Compound, Space group, Case, lab value, Method, Remark, Result
CaTiO3, P4/mbm, -, CaTiO3 (Pnma): formation enthalpy = -1660.6 kJ/mol (298 K), r²SCAN, -, enthalpy of formation -3.47 eV per atom
Al2 As6 Ga5 In1 P2, Fmm2, -, -, PET-OMat-S (machine-learned potential), -, cell volume per atom 23.7 Å³/atom
C4 Hf1 Ti5, P3m1, -, -, HSE, -, theoretical band gap 0.00 eV
Cd5 S1 Se1 Te3, R3m, +4.5% equibiaxial strain in (0001), -, Stillinger-Weber (force field), -, E_strain 34.43 meV/atom; ⟨σ∥⟩ (tension positive) 3.807 GPa
Mo1 Se1 Ta1 Te3, P3m1, -, -, SevenNet-l3i5 (machine-learned potential), doubtful: it includes the strain energy of another functional's geometry, enthalpy of formation -0.43 eV per atom
H8 N2 S2 Si4, C2/c, -1% equibiaxial strain in (100), -, DD-r2SCANH, -, theoretical minimum direct band gap 6.264 eV
Ti3NbFe, C2/m, -, -, GGA-PBEsol, -, enthalpy of formation -0.14 eV per atom
Al1 B1 Ir3, R3̄m, -, -, r²SCAN, -, enthalpy of formation -0.42 eV per atom
Cd4 Li3 Mg1, P4̄m2, -, -, PET-OMAD-S (machine-learned potential), -, cell volume per atom 18.4 Å³/atom
Cl10 H6 Pb4 Si4, P1̄, under 4.5 GPa pressure, -, rMGGAC, -, theoretical minimum direct band gap 2.238 eV
Cr1 F6 Ga1, P3, -, -, r²SCAN, -, cell volume per atom 11.6 Å³/atom
Cl2 Li1 O4 Sb3, Amm2, -, -, r2SCAN+D4, -, cell volume per atom 16.3 Å³/atom
Fe2 Ga1 Mn4 Sn1, Pmmm, -, -, PET-OMat-S (machine-learned potential), -, lowest ω_opt(Γ) (< 0 if imaginary) 121.6 cm^-1
K2NiF4-type Ca2GeO4, I4/mmm, -, -, SCAN, -, hole conductivity effective mass (directional harmonic mean) 1.282 mₑ; median optical transition energy E_med 9.832 eV
Mg1 Sn1, Pm3̄m, -, -, PBEsol+SOC, -, theoretical band gap 0.00 eV
MnFe2Ni5, Cmmm, -, -, DFT-LDA, doubtful: it includes the strain energy of another functional's geometry, enthalpy of formation 0.02 eV per atom
Kr, Fm3̄m, under 8 GPa pressure, -, DFT-LDA, -, hole conductivity effective mass (directional harmonic mean) 0.819 mₑ
O2 Pb1, I4₁/amd, -, O2 Pb1 (P42/mnm): volume = 13.88 Å³/atom (diffraction), GGA-PBEsol, -, cell volume per atom 16.1 Å³/atom
C2HgN2Te2, Cmce, -, -, rev-vdW-DF2, -, enthalpy of formation 0.62 eV per atom
C4 Cl4 S3, P1̄, under 3 GPa pressure, -, HSE06+D3(BJ), -, theoretical band gap 2.71 eV
Au2 Cu1 Ta3 Zn6, Cmmm, -, -, GGA-PBEsol, -, theoretical band gap 0.00 eV
high-temperature BaSiO₃, -, -, -, r2SCAN-L, -, theoretical band gap 5.00 eV
Ca1 Na1 Nb1 O6 Pb1, F4̄3m, -, -, r²SCAN, -, cell volume per atom 13.5 Å³/atom
Bi2 Cu1 Na1 O2 S2, P4̄m2, -, -, r2SCAN+D3(BJ), -, theoretical minimum direct band gap 1.136 eV